DFT results

crystal & space group & experiment & theory & average volume per atom [Å3/atom] \\
\hline
Re2SnV & Ama2 & - & DFT (PBE) & 16.1 \\
magnesium silicon diphosphide & P3m1 & MgSiP2 (I-42d): volume 20.65 Å³/atom (diffraction) & r2SCAN+D3(BJ) & 21.0 \\
Cs2F6InNa & Fm-3m & volume 17.65 Å³/atom (diffraction) & DFT (LDA) & 16.3 \\
SnSiO4 & P-6m2 & - & rigid-ion Morse (force field) & 22.5 \\